According to HSE06@PBE, ZnCdSSe [#25] has a theoretical largest energy gap near the Fermi level of 1.760 eV and a theoretical HOMO-LUMO gap of 1.760 eV. Experimentally, Cd0.5Zn0.5S0.5Se0.5 (wurtzite, P63mc) has a band gap of 2.45 eV (film, 300 K, optical transmission).

At the DFT (PBE) level, the point defect Sn(Si) in 3C-carborundum [#216] (1 in 27) (remark: doubtful: it includes the strain energy of another functional's geometry) shows a substitutional energy of 2.92 eV.

At the DFT (PBEsol) level, rock-salt lithium chloride [#225] shows a formation energy per atom of -1.89 eV/atom. In the lab, it shows a formation enthalpy of -97.7 kcal/mol (single crystal, 298 K).

According to DFT (PBEsol), the neutral point defect V(B) (next to 1 As and 3 Sb) in B₂SbAs [#160] (32-atom cell, from the pure elements) has a defect formation energy of 0.50 eV.

At the DFT (PBEsol) level, Ti4NbRu5 [P4/m] shows a formation energy per atom of -0.65 eV/atom.

At the r2SCAN+rVV10 level, TiAl3-type Pd₃Ta(100) (7.9 Å film) (remark: doubtful: it includes the strain energy of another functional's geometry) shows a surface energy per unit area of 2.61 J/m2.

At the DFT (PBEsol) level, the point defect As(Ge) in Ru₄GeSi₃ [#146] (1 in 4) shows a theoretical largest energy gap near the Fermi level of 0.204 eV and a theoretical HOMO-LUMO gap of 0.000 eV.

At the WC level, fluorite-type gold dialuminide(111) (10.4 Å film) (remark: doubtful: it includes the strain energy of another functional's geometry) shows a surface energy per unit area of 1.22 J/m2.

At the PW91 level, Be₂SeS [#115] (remark: doubtful: it includes the strain energy of another functional's geometry) shows a ΔH_mix relative to BeSe (F4̄3m) and BeS (F4̄3m) of 15.79 meV per atom.

According to PET-OMat-S (machine-learned potential), Mo₃W(0001) [#166] (3.7 Å film) has a surface energy per unit area of 2.99 J/m2.

According to DFT (PBE), Hf₂CN(010) [#12] (4.9 Å film) has a theoretical bandgap of 0.00 eV.

At the r2SCAN meta-GGA level, a (100) surface slab of CoMnF₄ (about 10 Å thick ({110} on the underlying tetragonal axes), with Cl for the outermost F) shows a largest local magnetic moment (spin contribution) of 4.234 Bohr magnetons.

According to DFT (PBE), the neutral point defect V(Zn) in C15 Zn₂Hf (24-atom cell) (remark: doubtful: the average over energy may be far from the value at the Fermi level itself, and can even change the other way) has a near-Fermi-level density of states (DOS, window half-width ≈ 0.4 eV) of 0.967 states/eV per atom.

At the DFT (PBEsol) level, the point defect Cd(Ga) in Ge₂SbGaTe₅ [#156] (1 in 4) (remark: doubtful: it includes the strain energy of another functional's geometry) shows a substitutional energy of -0.01 eV.

According to PBEsol+D3, the neutral point defect Znᵢ in Zn₅SSe₄ [#8] (30-atom cell, from the pure elements) has a defect formation energy of 3.01 eV.

At the DFT (PBEsol) level, the (100) surface of MoRuNi [C2/m] (9.3 Å film) shows a near-Fermi-level density of states (DOS, window half-width ≈ 0.2 eV) of 1.028 states/eV per atom.